Calculated properties

crystal & symmetry & system & functional & theoretical VBM–CBM gap [eV] & measured \\
\hline
AlTlLi$_{2}$Se$_{4}$ & I$\bar{4}$ & -3% biaxial strain in the (001) plane, other dimensions held & MN15-L & 2.2 & - \\
ZnCdMg$_{4}$O$_{6}$ & P$\bar{3}$m1 & -0.8% uniaxial strain along [0001] & M06-HF & 11.7 & - \\
AuPtRhHf & Pmmm & - & r2SCAN+SOC & 0.0 & - \\
LaYO3 & P-6m2 & - & HSE06 & 3.2 & - \\
ScCsS$_{2}$ & P6$_{3}$/mmc & -4.5% uniaxial strain along [1-100] & LDA & 1.2 & - \\
Pb5SSe2Te2 & R-3m & - & HSE06 & 0.9 & - \\
ordered Ti$_{0.2}$Zr$_{0.8}$ & I4/m & - & HSE06 & 0.0 & - \\
TlCu2InCl6 & R-3 & at 2 GPa & evGW0@r2SCAN & 3.5 & - \\
MgCd3S2Te2 & Fmm2 & - & PBEsol & 0.8 & - \\
SrLi2Al3 & P6/mmm & - & PBEsol+SOC & 0.0 & - \\
SnLiH & P2$_{1}$/m & - & HLE17 & 0.0 & - \\
Hf$_{2}$CS MAX phase & - & - & HSE06 & 0.0 & - \\
Sc$_{5}$BN$_{6}$ & P2/m & - & HSE06 & 1.2 & - \\
delta′-dititanium nitride & I4$_{1}$/amd & - & LDA & 0.0 & - \\
KScTe$_{2}$ & P$\bar{3}$m1 & - & vdW-DF2 & 0.9 & - \\
Cd$_{2}$SrF$_{6}$ & P$\bar{3}$1m & - & GW (G₀W₀@HSE06) & 8.0 & - \\
Nb$_{3}$TiB$_{4}$ & Cm & - & r2SCAN & 0.0 & - \\
Ti$_{2}$Ba$_{3}$S$_{7}$ & I4/mmm & at 1 GPa & PBEsol & 0.0 & - \\
titanium nickelide (TiNi) & Pnma & - & PBEsol & 0.0 & TiNi (austenite, Pm-3m): band gap 0 eV (metallic, no gap) \\
monoclinic calcium dicarbide-II & - & - & HSE06 & 3.3 & - \\
ZrAu$_{2}$Cl$_{6}$ & P$\bar{3}$m1 & - & LDA & 1.3 & - \\
Ni$_{3}$Ti$_{2}$ZrSi$_{3}$ & P3m1 & -1.5% biaxial strain in the (0001) plane & HSE06 & 0.9 & - \\
Ga3NPSb & P3m1 & +0.75% shear strain between [0001] and [11-20] & MGGAC & 0.0 & - \\
LuFCl$_{2}$ & C2/c & - & DSH & 8.0 & - \\
RbKZn2Sb2 & P-3m1 & - & LDA (VWN) & 0.3 & - \\
VPt3 & Pm-3m & -3% uniaxial strain along [001] & HISS & 0.0 & - \\
Fe$_{2}$BaSbAs & I4mm & - & LDA & 0.0 & - \\
WB2 & Pmmn & - & r2SCAN+rVV10 & 0.0 & WB2 (P63/mmc): band gap 0 eV (metallic, no gap) \\
Mg$_{7}$S$_{5}$SeTe & R3m & - & r2SCAN & 0.6 & - \\
CdGaAlSe3Te & P1 & on the lattice of CdInAlSe3Te & HSE06 & 2.4 & - \\
Sc2AlN3 & P21/m & - & M06-2X & 4.3 & - \\
PNO & I212121 & +2% biaxial strain in the (010) plane, other dimensions held & DD-r2SCANH & 8.4 & - \\